Simulation summary

Q: What does PBE+D3 give for monoclinic Sb$_{4}$S$_{3}$Te$_{3}$ in Cm, No. 8 (remark: doubtful: it includes the strain energy of another functional's geometry)?
A: The formation energy is -0.18 eV per atom.

Task: estimate the r2SCANh result for TiPtSi in F-43m.
Answer: theoretical band gap 1.73 eV

Q: What does DFT-PBEsol give for rhombohedral Mg in R$\bar{3}$m, No. 166?
A: The volume is 22.5 Å³ per atom.
As measured, Mg (P63/mmc) has a volume of 23.79 Å³/atom (diffraction).

Task: estimate the PBE+D3 result for cubic Se in Pm$\bar{3}$m, No. 221.
Answer: volume 22.3 Å³ per atom
In experiments on Se (P21/c), the volume is 30.13 Å³/atom (diffraction).

Task: estimate the DFT-PBEsol result for the (11$\bar{2}$0) facet of trigonal Ga$_{3}$AsSb$_{2}$ in P3m1, No. 156 (6.3-Å-thick slab).
Answer: mean distance to the nearest neighbour 2.554 Å, distance between the film's outermost nuclei 4.891 Å and shortest distance between two atoms 2.445 Å

Q: What does DFT-PBE give for the (010) surface of HfTiO4 in Pc (5.0 Å film)?
A: The surface energy is 0.68 J/m².

Task: estimate the DFT-r2SCAN result for Li8Na4HgPb3 in Pm-3m.
Answer: formation energy -0.32 eV per atom

Q: What does MACE-MPA-0 (machine-learned potential) give for rhombohedral InAlO$_{3}$ in R32, No. 155?
A: The bulk modulus is 186 GPa.